formula, symmetry, system, lab value, method, remark, result
AgBa₂, "I4/mmm, #139", -, -, PBEsol+D3(BJ), -, density of states within about 0.2 eV of the Fermi level 1.057 states/eV per atom; mean Fermi velocity 3.625 10⁵ m/s
ordered IrIn₀.₅Ga₀.₅(110), "P4/mmm, #123", 12.6 Å film, -, LDA, -, density of states within about 0.2 eV of the Fermi level 0.554 states/eV per atom
Sc3As2, Pnma, -, -, PBEsol, -, density of states within about 0.4 eV of the Fermi level 0.817 states/eV per atom
CuMnO2F2, Cmmm, -, -, rVV10, doubtful, volume 11.6 Å³ per atom
AgGaV, "P4/nmm, #129", "substitutional molybdenum on the vanadium site (Mo_V), 1 in 8", -, r2SCAN+SOC, -, density of states within about 0.4 eV of the Fermi level 0.454 states/eV per atom
Ni₃P₄PdTiZr₂, "Pm, #6", -, -, r2SCAN, -, density 6.551 g/cm³; mean distance to the nearest neighbour 2.375 Å; lattice constant a 6.202 Å; lattice constant b 3.703 Å; lattice constant c 7.031 Å; β of the conventional cell 91.45 °
tetragonal yttrium niobate, "I4₁/a, #88", -, YNbO4 (C2/c): volume = 12.36 Å³/atom (diffraction), PBEsol, -, volume 12.1 Å³ per atom
Cd₂Pb₃S₅, "C2/m, #12", -, -, PET-MAD-S 1.6+D3(BJ) (machine-learned potential), -, volume 23.7 Å³ per atom
MnSe, P63/mmc, "(11-20) surface, 3.8 Å film", -, PBEsol+DMFT, not the ground state, largest lasting moment of a d shell in the paramagnet 4.177 μB; largest instantaneous moment of a d shell 4.252 μB
Ag₂S₅Sr₂Zr, "C2/m, #12", -, -, PBEsol, -, volume 21.6 Å³ per atom
CuHfPd, "I4mm, #107", -, -, HSEsol, -, density of states within about 0.2 eV of the Fermi level 0.287 states/eV per atom; mean Fermi velocity 6.510 10⁵ m/s
As₂CaRu₂, "I4/mmm, #139", -, -, r2SCAN, -, volume 18.1 Å³ per atom